DFT results

hybrid DFT (HSE06) gives RuP3 [P-1, triclinic] a calculated direct gap Eg^dir of 2.14 eV, a D_calc of 5.36 g/cm^3 and a formation energy ΔEcp relative to the most competing phases of -13 meV per atom.

r2SCAN+U gives CrPO4 [Imma] a largest site-resolved magnetic moment of 2.44 Bohr magnetons, a μ_0M_s of 0.00 T and an energy of the lowest non-ferromagnetic order relative to the ferromagnetic state of -7 meV per magnetic atom. Measurements on CrPO4 (Cmcm) find an ordered moment of 2.55 μB (for Cr, give or take 0.1, at 5 K, by neutron diffraction, on a powder).

hybrid DFT (HSE06) gives YAlF6 [Fm-3m, cubic] a calculated direct gap Eg^dir of 9.56 eV.

hybrid DFT (HSE06) predicts that AgHg2AuO4 [P-1, triclinic] has a calculated direct gap Eg^dir of 1.99 eV.